Calculated properties

At the DFT (PBEsol) level, Ag<sub>2</sub>LaRh (Cmcm, No. 63) shows a theoretical E<sub>g</sub> of 0.0 eV.
At the DD-r²SCANH level, NaClF<sub>6</sub> (R-3, No. 148) shows a theoretical E<sub>g</sub> of 6.2 eV.
At the B1WC level, HfSn<sub>2</sub>SSe<sub>5</sub> (P3m1, No. 156) shows a theoretical E<sub>g</sub> of 1.5 eV.
According to vdW-DF2, PtPdLiGa (P4mm) has a theoretical E<sub>g</sub> of 0.0 eV.
According to HSE06 hybrid DFT, BaNb<sub>5</sub>O<sub>8</sub> (P4/m, No. 83) (-0.75% isotropic strain within the (001) plane) has a theoretical E<sub>g</sub> of 0.0 eV.
According to vdW-DF3-opt1, Sr<sub>2</sub>LiAuIn<sub>4</sub> (Amm2, No. 38) has a theoretical E<sub>g</sub> of 0.0 eV.
According to rev-vdW-DF2, TiSn<sub>2</sub>S<sub>2</sub>Te<sub>2</sub>Se<sub>2</sub> (C2/m, No. 12) (ε<sub>biax</sub> = -3% in the (100) plane, all other strains zero) has a theoretical E<sub>g</sub> of 0.0 eV.
According to GW (G0W0 from r²SCAN), C<sub>7</sub>H<sub>5</sub>N (Pc, No. 7) has a theoretical E<sub>g</sub> of 6.2 eV.
At the HSE03 level, Mg<sub>6</sub>FeS<sub>6</sub>O<sub>2</sub> (I4/mmm, No. 139) shows a theoretical E<sub>g</sub> of 0.8 eV.
At the HSE06 hybrid DFT level, Zn<sub>3</sub>N<sub>2</sub> (R-3c, No. 167) shows a theoretical E<sub>g</sub> of 1.0 eV. In experiments on Zn3N2 (cubic anti-bixbyite, Ia-3), the band gap is 1.15 eV (film, optical transmittance and reflectance).
At the HSE06@PBE level, GeSi<sub>2</sub>O<sub>6</sub> (C222, No. 21) shows a theoretical E<sub>g</sub> of 6.7 eV.
At the HSE06 hybrid DFT level, Ca<sub>2</sub>NbN<sub>3</sub> (C2/c, No. 15) shows a theoretical E<sub>g</sub> of 3.4 eV.
At the HSE06 hybrid DFT level, BaNiBi2 (Cmcm) shows a theoretical E<sub>g</sub> of 0.0 eV.
According to HSE06@PBE, Zn<sub>2</sub>Ga<sub>3</sub>AlO<sub>8</sub> (R-3m, No. 166) (+1.8% [1-100]/[0001] shear strain) has a theoretical E<sub>g</sub> of 4.7 eV.
According to DFT (PBEsol), K<sub>2</sub>CdSnCl<sub>6</sub> (R3, No. 146) (at the lattice parameters of K<sub>2</sub>CdSnBr<sub>6</sub>) has a theoretical E<sub>g</sub> of 2.1 eV.
At the PBEsol+DMFT level, NbSnTeS2Se (Cm, monoclinic) shows a theoretical E<sub>g</sub> of 0.0 eV.
According to r²SCAN+SOC, Hg<sub>3</sub>Zn<sub>4</sub>Te<sub>7</sub> (Cm, No. 8) has a theoretical E<sub>g</sub> of 0.4 eV.
At the HSE06 hybrid DFT level, InGa<sub>3</sub>P<sub>3</sub>Sb (P3m1, No. 156) shows a theoretical E<sub>g</sub> of 0.2 eV.
According to DFT (PBEsol), NbN (Cmcm, No. 63) has a theoretical E<sub>g</sub> of 0.0 eV. Experiment gives NbN (Fm-3m) a band gap of 0 eV (a metal, no gap).
At the r2SCAN meta-GGA level, LaCuGe (P-6m2) (-0.75% biaxial strain in the (0001) plane) shows a theoretical E<sub>g</sub> of 0.0 eV.
At the HSE06 hybrid DFT level, Ir<sub>2</sub>TeSeF<sub>2</sub> (P3m1, No. 156) (P3m1 ordered phase, 25% dissimilar pairs) shows a theoretical E<sub>g</sub> of 0.0 eV.
According to HSE06 hybrid DFT, IrPtNi<sub>3</sub>Al<sub>5</sub> (P4mm, No. 99) (ε<sub>biax</sub> = +2.4% in the (001) plane, all other strains zero) has a theoretical E<sub>g</sub> of 0.0 eV.
At the HISS level, BaSrIrZn6 (P3m1) shows a theoretical E<sub>g</sub> of 0.0 eV.
At the B1WC level, Pb2MgZnSe4 (Pm) (on the lattice of Pb2CdZnSe4) shows a theoretical E<sub>g</sub> of 2.3 eV.
At the r²SCAN-L level, Ta<sub>2</sub>Pd<sub>3</sub>Au<sub>4</sub> (C2/m, No. 12) shows a theoretical E<sub>g</sub> of 0.0 eV.
According to HSE06 hybrid DFT, CrHfF<sub>6</sub> (I4/mmm, No. 139) (↑↓↑↓ spin stacking of (001) planes) has a theoretical E<sub>g</sub> of 3.8 eV.
According to MS1, Hf2GeSiO8 (P2/m) (on the lattice of Hf2SnSiO8) has a theoretical E<sub>g</sub> of 1.9 eV.
At the HSE06 hybrid DFT level, Sn<sub>2</sub>Ge<sub>3</sub>SSe<sub>4</sub> (R3m, No. 160) (-1.2% isotropic strain within the (10-10) plane) shows a theoretical E<sub>g</sub> of 0.3 eV.
At the DFT-LDA level, C<sub>6</sub>H<sub>6</sub>O<sub>7</sub> (P2<sub>1</sub>2<sub>1</sub>2<sub>1</sub>, No. 19) (under 2 GPa) shows a theoretical E<sub>g</sub> of 4.2 eV.
According to r2SCAN meta-GGA, TaPd<sub>2</sub>Cu (I4/mmm, No. 139) has a theoretical E<sub>g</sub> of 0.0 eV.
At the HSE06+D3(BJ) level, C<sub>6</sub>Br<sub>4</sub>S<sub>4</sub> (P2<sub>1</sub>/c, No. 14) shows a theoretical E<sub>g</sub> of 2.1 eV.
According to LDA+SOC, NiAs-type MgSe has a theoretical E<sub>g</sub> of 2.1 eV. When MgSe (zinc blende, F-43m) is measured, the band gap is 4.05 eV (300 K).